Simulation summary

RPBE run on TlBiS2 (R-3m) finished: unit-cell edge length a = 4.209 angstrom, unit-cell edge length c = 22.864 angstrom [experimental value: a = 4.1, c = 21.9 Å (x-ray diffraction)]
BEEF-vdW run on Sr(NO3)2 (Pa-3) finished: calculated VBM–CBM gap = 3.82 eV
optB88-vdW run on rock-salt PbTe (Fm-3m) finished: vL = 3.06 km/s, transverse speed of sound = 1.77 km/s, Debye temperature (ΘD) = 169 K [experimental value: longitudinal speed of sound 2900 m/s (NaCl type), transverse speed of sound 1610 m/s (rock-salt, ultrasonic), Debye temperature 130 K (calorimetric)]
PBE0 run on InSb2Se4Br (C2/m), geometry: r2SCAN-rVV10 finished: calculated Eg (direct) = 2.25 eV [experimental value: band gap 1.35 eV (UV-vis diffuse reflectance)]
TASK run on LiYF4 (I4_1/a), using the r²SCAN-relaxed structure finished: calculated VBM–CBM gap = 10.28 eV [experimental value: band gap 10.3 eV (scheelite, single crystal)]
optB86b-vdW run on α-SeO2 finished: unit-cell edge length a = 8.306 angstrom, unit-cell edge length c = 5.122 angstrom [experimental value: a = 8.353, c = 5.051 Å (tetragonal)]
BLYP run on zinc-blende GaAs (F-43m) finished: G (polycrystalline average) = 37.6 GPa, polycrystalline elastic modulus E = 90.0 GPa, ν_iso = 0.197, elastic modulus C11 = 86.0 GPa, elastic modulus C12 = 31.3 GPa, elastic modulus C13 = 31.3 GPa [experimental value: shear modulus 46.6 GPa, Young's modulus 117 GPa, Poisson's ratio 0.24, C11 118.8 GPa (single crystal, 293 K, ultrasonic), C12 53.72 GPa (β-ZnS type, single crystal, 298 K)]
DFT-PBEsol run on rock-salt AgF finished: enthalpy of formation = -0.84 eV/atom [experimental value: formation enthalpy -205 kJ/mol (at 298 K, from a thermochemical table)]